Simulation summary

Crystal  Space group  Case  Method  Cell volume per atom [Å³/atom]  measured
FeB-type ZrSi  -  -  PBE  17.8  volume 17.41 Å³/atom (diffraction)
NaVPO5  C2/c  spins ferromagnetic  r2SCAN  10.8  NaVPO5 (P21/c): volume 11.10 Å³/atom (293 K, diffraction)
C40 NbSi2  P6422  -  PBEsol  14.4  volume 14.60 Å³/atom (diffraction)
ZrWO5  I4mm  6 GPa  PBE  19.0  -
TaWAl10  P312  -  PBE  15.8  -
Sn4GeS5Se5  P3m1  -  PET-OMat-S+D3(BJ) (machine-learned potential)  23.4  -
In3GaAlSb5  R3m  -  r2SCAN  32.8  -
LiYS2  R-3m  -  LDA  19.0  -
antifluorite Be2C  -  -  r2SCAN  6.8  volume 6.77 Å³/atom (diffraction)
GaYP2  P3m1  -  PET-MAD-S 1.6+D3(BJ) (machine-learned potential)  25.3  -
Tl2SiBrI5  I4mm  -  PBEsol  34.3  -
PtCo3Si4  Amm2  (010) biaxial strain, ε = +1%  PBEsol  11.8  -
InFeNAs  P3m1  -  r2SCAN  16.0  -
SnSi2O6  C222  at 12 GPa  PBE  11.9  -
SiO2  P6422  -  non-SCC DFTB (tight binding)  13.0  volume 13.23 Å³/atom (diffraction)
Al2PAs  R3m  (0001) biaxial strain, ε = -0.5%  SevenNet-l3i5 (machine-learned potential)  21.9  -